Calculated properties

Formula & Space group & System & Theory & Remark & ω_max(Γ) [cm-1] & measured \\
\hline
HfSn₂S₂Se₄ & P3m1 & - & r2SCAN+rVV10 & without LO-TO splitting & 328 & - \\
In₃GaSbAs₃ & R3m & - & PET-OMat-S (machine-learned potential) & without LO-TO splitting & 233 & - \\
NiSi & Pmmn & - & r2SCAN meta-GGA & without LO-TO splitting & 364 & NiSi (Pnma): highest zone-centre phonon = 398 cm⁻¹ (film, Raman scattering at room temperature) \\
VMnAl₂ & F4̄3m & -2% uniaxial strain along [110] & HSE06 hybrid DFT & without LO-TO splitting & 439 & - \\
Cs₃K₂AgSb₂ & R3̄m & -1.5% biaxial strain in the (0001) plane & r2SCAN meta-GGA & without LO-TO splitting & 176 & - \\
HgZn5S4Te2 & R3 & +1.5% shear strain between [11-20] and [0001] & r2SCAN meta-GGA & without LO-TO splitting & 312 & - \\
h-GaTe & - & +1.2% uniaxial strain along [1-100] & r2SCAN+D3(BJ) & without LO-TO splitting & 287 & GaTe (P63/mmc): highest zone-centre phonon = 287.1 cm⁻¹ (film, micro-Raman) \\
InGa₂AlN₂As₂ & Pm & at 4 GPa & r2SCAN meta-GGA & without LO-TO splitting & 570 & - \\
CdHg₅S₄Te₂ & P3m1 & +3% uniaxial strain along [11-20], other dimensions held & DFT (PBEsol) & without LO-TO splitting & 262 & - \\
BaCaSe₂ & P6₃/mmc & - & HSE06 hybrid DFT & without LO-TO splitting & 243 & - \\
Pt₂CuAl & Fm3̄m & - & PET-OMAD-S (machine-learned potential) & without LO-TO splitting & 278 & - \\
ScO2 & C2/m & +1.5% uniaxial strain along [100] & PET-OMat-S+D3(BJ) (machine-learned potential) & without LO-TO splitting & 916 & - \\